DFT results

At the DFT-HSE06 level, In4Pd2GaAl (P-6m2) shows a calculated bandgap energy of 0.00 eV.
According to DFT-PBEsol, Y$_2$Mn$_2$Ga$_2$B (C2/m) (+1% biaxial strain in (100), no Poisson relaxation) has an average DOS within approximately ±0.2 eV of the Fermi level of 0.625 states/eV per atom, an energy relative to the unstrained structure of 2.683 meV per atom and an average in-plane stress (tensile positive) of 2.521 GPa.
At the LAK level, Zr$_2$PdNi$_3$In$_2$ (P$\bar{4}$m2) shows an average DOS within approximately ±0.2 eV of the Fermi level of 0.714 states/eV per atom.
According to DFT-PBEsol, CrPd$_5$Cu$_2$ (I4/mmm) (remark: not the ground state; without LO-TO splitting) has a highest Γ-point phonon frequency of 238 cm⁻¹.
At the r2SCAN+rVV10 level, CaMgCo4 (F-43m) (+1.5% uniaxial strain along [001], other dimensions held) shows an average DOS within approximately ±0.2 eV of the Fermi level of 0.772 states/eV per atom, a spin polarization near the Fermi level of -71.61 % and a largest on-site spin moment of 1.729 μB.
According to DFT-r2SCAN, AlB2-type CrB$_2$ has an average DOS within approximately ±0.2 eV of the Fermi level of 0.393 states/eV per atom, an average electron speed at the Fermi level of 3.272 10⁵ m/s, a spin polarization near the Fermi level of 68.57 %, an arithmetic mean of the Voigt and Reuss shear moduli of 196.4 GPa, a Hill-averaged Young's modulus of 466.6 GPa and an elastic stiffness coefficient c$_{11}$ of 607.9 GPa. In the lab, it shows a shear modulus of 175 GPa (single crystal, 300 K, rectangular parallelepiped resonance), a Young's modulus of 540 GPa and a C11 of 583.7 GPa (single crystal, 300 K, rectangular parallelepiped resonance).
At the DFT (LDA) level, ordered Hg$_{0.375}$Mg$_{0.625}$S$_{0.875}$Se$_{0.125}$ (P3m1) ((0001) in-plane biaxial strain of -1%) shows a harmonic mean of the directional hole effective masses of 0.414 m0.
According to DFT (LDA), ScMnGa (P4/nmm) has a total magnetic moment per atom of 0.58 μB/atom.